Q: What does HSE06 give for BaScO$_{2}$F [#123]?
A: The calculated direct band gap is 5.25 eV.

Task: estimate the HSE06 result for Mg2RuCl6 [C2/m].
Answer: calculated direct band gap 3.64 eV

Task: estimate the HSE06 result for BeGaSiN$_{3}$ [#9].
Answer: calculated direct band gap 5.77 eV

Task: estimate the r2SCAN+rVV10 result for KNO$_{3}$ [#166].
Answer: calculated direct band gap 3.48 eV

Q: What does HSE06 give for GaAl$_{3}$O$_{6}$ [#148]?
A: The calculated direct band gap is 6.94 eV.
When GaAl3O6 (alloy, R-3c) is measured, the band gap is 7.88 eV (film, XPS energy-loss onset).

Task: estimate the HSE06 result for B$_{3}$AsP$_{2}$ [#36].
Answer: calculated direct band gap 1.78 eV and calculated E$_{gap}$ with SO coupling 1.75 eV

Q: What does HSE06 give for TaNF$_{2}$ [#62]?
A: The calculated direct band gap is 3.06 eV and the calculated E$_{gap}$ with SO coupling is 2.73 eV.

Q: What does HSE06 give for Li$_{2}$Cu$_{2}$HgZnSnSiS$_{8}$ [#3]?
A: The calculated direct band gap is 2.22 eV and the calculated E$_{gap}$ with SO coupling is 2.21 eV.